Computed values

A random alloy of Mg0.625Ni0.375S [Fm-3m] was studied in HSE06 hybrid DFT, where its computed energy band gap equals 2.5 eV.

As measured, In0.492Ga0.508P (alloy) has a band gap of 1.81 eV (film, 298 K, direct, partially ordered, uncorrected PL peak energy, photoluminescence peak). Within HSE06 hybrid DFT, the random-alloy phase of In0.492Ga0.508P [F-43m] is found to have a computed energy band gap of 2.0 eV.

Within HSE06 hybrid DFT, the random-alloy phase of LuNi0.25Fe0.75O3 [Pnma] is found to have a computed energy band gap of 2.1 eV.

A random alloy of Sr0.938Cr0.062O [Fm-3m] was studied in HSE06 hybrid DFT, where its computed energy band gap equals 2.8 eV.

Within HSE06 hybrid DFT, the random-alloy phase of SrHf0.25Sn0.75O3 [I4/mcm] (remark: The cell didn't keep the structure that is given, since the atoms of one kind of site moved 0.32 Å together, so its values are those of a distorted form) is found to have a computed energy band gap of 4.3 eV.

The random-alloy phase of LaLu0.5Rh0.5O3 [Pnma] was studied in HSE06 hybrid DFT, where its computed energy band gap equals 2.7 eV.

Within HSE06 hybrid DFT, the random-alloy phase of SrGd0.75Y1.25O4 [Pnma] is found to have a computed energy band gap of 5.2 eV.

As measured, Al0.25Ga0.75N (alloy, P63mc) has a band gap of 3.95 eV (film, 106 nm, 300 K, spectroscopic ellipsometry). Within HSE06 hybrid DFT, the random-alloy phase of Al0.25Ga0.75N [P63mc] is found to have a computed energy band gap of 3.7 eV.